DFT results

crystal & symmetry & system & method & remark & result & expt. \\
\hline
ZrHf2SSe5 & P3m1 & biaxially strained by +1.5% in the (0001) plane & PET-OMat-S+D3(BJ) (machine-learned potential) & - & V/N 24.4 Å³/atom & - \\
TiHfSnSrO6 & F-43m & - & PBEsol & - & V/N 12.7 Å³/atom & - \\
NbW3S2Se6 & P3m1 & - & LDA & - & density of states within about 0.4 eV of the Fermi energy 0.236 states/eV per atom & - \\
KNaBi2Hf4O12 & Pmm2 & -0.5% biaxial strain in the (100) plane & PBEsol & - & longest O bond length in the first coordination shell 2.187 angstrom; ε⊥ (normal to the (100) plane) 0.403 % & - \\
Mg4SSe3 & P-6m2 & - & SCAN & - & V/N 23.5 Å³/atom & - \\
Sc3Al2N5 (scandium aluminum nitride) & I4/mmm & - & LAK & doubtful: it includes the strain energy of another functional's geometry & formation energy per atom -1.70 eV per atom & - \\
ZrGeO4 & Cmmm & - & MACE-MPA-0 (machine-learned potential) & - & V/N 11.5 Å³/atom & ZrGeO4 (I41/a): volume 10.41 Å³/atom (diffraction) \\
Sb2TeSe & P3m1 & biaxially strained by +1% in the (0001) plane & PBE+D3(BJ) & - & unit cell dimension a 4.234 angstrom; c-axis length 22.45 angstrom; mass per unit volume 6.433 g/cm^3; average nearest-neighbour interatomic distance 2.945 angstrom; minimum first-shell distance around Sb 2.849 angstrom; longest Sb bond length in the first coordination shell 3.293 angstrom & - \\
ScAlO3 & Cm & -2.4% uniaxial strain along [100], other dimensions held & PBEsol & doubtful & CBM effective mass 1.60 m_e & - \\
rock-salt MgO & - & [111] axis strained uniaxially by -1.6% & LDA & - & unit cell dimension a 4.148 angstrom; mass per unit volume 3.753 g/cm^3; average nearest-neighbour interatomic distance 2.074 angstrom; minimum first-shell distance around Mg 2.074 angstrom; longest Mg bond length in the first coordination shell 2.074 angstrom; avg. transverse strain εT 0.280 % & unstrained MgO (NaCl type, Fm-3m): a = 4.21 Å (273 K, regression of lattice parameter data, value at 0 C); unstrained MgO (periclase, cubic, Fm-3m): density 3.6 g/cm³ \\
antifluorite Mg2Si & - & - & r²SCAN+SOC & - & polycrystalline Poisson's ratio ν (Hill average) 0.161; longitudinal sound speed in the polycrystalline material 7.974 km s⁻¹; shear sound speed (polycrystalline) 5.068 km s⁻¹; Debye characteristic temperature from elastic data 600.3 K & Poisson's ratio 0.18, Debye temperature 450 K \\
Ge7Si & C2/m & -0.5% biaxial strain in the (001) plane & HSE06@PBE & - & calculated smallest direct gap 0.706 eV & - \\